DFT results

Formula & Space group & Case & Functional & Volume [Å³/atom] & experiment \\
\hline
Cu$_{2}$HfK$_{2}$S$_{4}$ & #12 & - & PBEsol & 19.9 & - \\
NiTa$_{4}$ & #87 & - & HSE06 & 16.7 & - \\
SnCd$_{3}$Si$_{2}$O$_{8}$ & #12 & - & HSE06 & 14.1 & - \\
Cu$_{2}$AgNi & #10 & biaxially strained by +1% in the (100) plane & SOGGA & 12.5 & - \\
Au$_{5}$CaSi$_{2}$ & #71 & -1% axial strain in the [010] direction & r²SCAN & 19.0 & - \\
La3Te4 & I-43d & - & MACE-MPA-0 (machine-learned potential) & 32.6 & volume 31.88 Å³/atom (diffraction) \\
Lu₈AsP₃Sb₄ & I4/mmm & - & PBEsol & 24.0 & - \\
MnSr$_{2}$Ge$_{2}$OS$_{6}$ & #113 & ferromagnetic & r2SCAN+rVV10 & 23.2 & MnSr2Ge2OS6 (P-421m): volume 23.42 Å³/atom (293 K, diffraction) \\
Fe2C & I4/mcm & at 8 GPa & PBEsol & 8.2 & - \\
MgCaAsO$_{4}$F & #15 & - & PBEsol & 12.2 & volume 12.11 Å³/atom (diffraction) \\
TiSb & #198 & - & r²SCAN & 19.6 & TiSb (P63/mmc): volume 22.91 Å³/atom (diffraction) \\
Ni$_{3}$Ru$_{5}$ & #229 & - & r²SCAN & 12.7 & - \\
TaSrH$_{7}$ & #11 & - & PET-MAD-S 1.6 (machine-learned potential) & 9.9 & - \\
Ga$_{4}$HgAs$_{4}$S & #160 & biaxially strained by +1.2% in the (10$\bar{1}$0) plane & r²SCAN & 23.7 & - \\
ZnRu$_{3}$Hf$_{8}$ & #123 & - & PBEsol & 18.3 & - \\
MoPbSe$_{4}$ & #2 & - & PBEsol & 25.0 & - \\
ZnSe & #194 & - & r²SCAN & 19.0 & ZnSe (F-43m): volume 22.55 Å³/atom (diffraction) \\
C$_{2}$CaCoCr & I$\bar{4}$m2, No. 119 & moments aligned in the same direction & PBEsol & 12.0 & - \\
tetragonal ReCsO$_{4}$ & #141 & - & PET-OMat-S (machine-learned potential) & 23.2 & - \\
S & C2/m & at 6 GPa & LDA & 17.5 & S (Fddd) at ambient pressure: volume 26.15 Å³/atom (293 K, diffraction) \\
C$_{9}$H$_{6}$CrO$_{3}$ & #11 & at a pressure of 3 GPa & rVV10 & 9.4 & C9H6CrO3 (P21/m) at ambient pressure: volume 11.10 Å³/atom (100 K, diffraction) \\
Al2Ga2N2PAs & Amm2 & Amm2 order with 67% unlike pairs & PBEsol & 15.5 & - \\
Sn$_{4}$N$_{5}$ & #12 & - & PBEsol & 13.7 & - \\
WTa$_{3}$C$_{4}$ & #221 & - & PET-MAD-S 1.6 (machine-learned potential) & 10.9 & - \\
La4Ru4AlGa & C2 & -2.4% biaxial strain in the (100) plane & HSE06 & 21.6 & - \\
SiF$_{4}$ & #15 & biaxially strained by +1% in the (001) plane & vdW-DF-C09 & 11.9 & unstrained SiF4 (I-43m): volume 15.83 Å³/atom (diffraction) \\
CdGa4Sb4S & R3m & +2.4% uniaxial strain along [11-20] & HSE06 & 28.6 & - \\
Li2NiO2 & P-3m1 & spins parallel & PBEsol+U & 8.2 & Li2NiO2 (Immm): volume 9.39 Å³/atom (diffraction) \\
RbCN$_{5}$O$_{2}$ & #9 & - & SevenNet-0 (machine-learned potential) & 16.8 & volume 14.79 Å³/atom (100 K, diffraction) \\
Ta3MoW2C3 & P3m1 & - & BEEF-vdW & 13.3 & - \\
GaTi$_{3}$N$_{2}$ & #194 & at a pressure of 10 GPa & PBEsol & 11.0 & - \\
In$_{3}$N$_{2}$Sb & #157 & -1% axial strain in the [0001] direction & PET-OMAD-S (machine-learned potential) & 20.6 & - \\